Simulation summary

According to r2SCAN, rhombohedral ScZrNb2N4 (R-3m, rhombohedral) has a shear modulus of 169 GPa and a Young's modulus (Y) of 423 GPa.
At the r2SCAN level, tetragonal Ag2Sn2Ge3P6 (I-42m, tetragonal) shows a shear modulus of 32 GPa and a Young's modulus (Y) of 81 GPa.
At the r2SCAN level, K5AlO4 (Pca21) shows a shear modulus of 13 GPa and a Young's modulus (Y) of 36 GPa.
According to r2SCAN+rVV10, tetragonal Mo(PO4)N (P4/n, tetragonal) has a shear modulus of 57 GPa and a Young's modulus (Y) of 128 GPa.
According to r2SCAN, Fe3Co2Ir3 (R-3m) has a shear modulus of 108 GPa and a Young's modulus (Y) of 281 GPa.
According to r2SCAN+rVV10, triclinic Sn8Si4TeSe5S10 (P1, triclinic) has a shear modulus of 12 GPa and a Young's modulus (Y) of 30 GPa.
According to r2SCAN, orthorhombic LiUCo2B8 (Pmc21, orthorhombic) has a shear modulus of 161 GPa and a Young's modulus (Y) of 382 GPa.
At the r2SCAN level, orthorhombic RuSn2 (Cmce, orthorhombic) shows a shear modulus of 49 GPa and a Young's modulus (Y) of 128 GPa.
According to r2SCAN, monoclinic HfZrCu (C2/m, monoclinic) has a shear modulus of 49 GPa and a Young's modulus (Y) of 129 GPa.
According to r2SCAN, cubic Sc4N3 (Pm-3m, cubic) has a shear modulus of 130 GPa and a Young's modulus (Y) of 313 GPa.
According to r2SCAN, KFe2As2 (I4/mmm) has a shear modulus of 22.9 GPa and a Young's modulus (Y) of 56.8 GPa.
According to r2SCAN+rVV10, Tl2SrSb4Si4O20 (Pc) has a shear modulus of 58 GPa and a Young's modulus (Y) of 141 GPa.
At the r2SCAN level, monoclinic K4CuIn5Se10 (Cc, monoclinic) shows a shear modulus of 12 GPa and a Young's modulus (Y) of 30 GPa.
At the r2SCAN+rVV10 level, hexagonal Cs2W3Mo3Se3S3 (P-6, hexagonal) shows a shear modulus of 20 GPa and a Young's modulus (Y) of 52 GPa.
At the r2SCAN level, tetragonal BeH2 (P42/mnm, tetragonal) shows a shear modulus of 73 GPa and a Young's modulus (Y) of 169 GPa.
At the r2SCAN level, TbMgB5O10 (P21/c) shows a shear modulus of 78 GPa and a Young's modulus (Y) of 202 GPa.
At the r2SCAN level, cubic LiAgSb (F-43m, cubic) shows a shear modulus of 14 GPa and a Young's modulus (Y) of 40 GPa.
According to r2SCAN, inverse perovskite Sc3InN has a shear modulus of 89 GPa and a Young's modulus (Y) of 212 GPa.
According to r2SCAN, orthorhombic LaAsF (Cmce, orthorhombic) has a shear modulus of 24 GPa and a Young's modulus (Y) of 65 GPa.
According to r2SCAN, triclinic Cs2Rb2TiO4 (P-1, triclinic) has a shear modulus of 11 GPa and a Young's modulus (Y) of 29 GPa.
At the r2SCAN level, monoclinic CaNiCo2O6 (C2/m, monoclinic) shows a shear modulus of 73 GPa and a Young's modulus (Y) of 185 GPa.
In experiments on Au5Sn (R32), the Young's modulus is 62 GPa (resonance). At the r2SCAN level, Au5Sn (R32) shows a shear modulus of 14 GPa and a Young's modulus (Y) of 42 GPa.
At the r2SCAN level, ScHf4Ir3Pt2Sn2Bi2Te (Imm2) shows a shear modulus of 65 GPa and a Young's modulus (Y) of 169 GPa.
At the r2SCAN+rVV10 level, trigonal In4AsSe (P-3m1, trigonal) shows a shear modulus of 26 GPa and a Young's modulus (Y) of 65 GPa.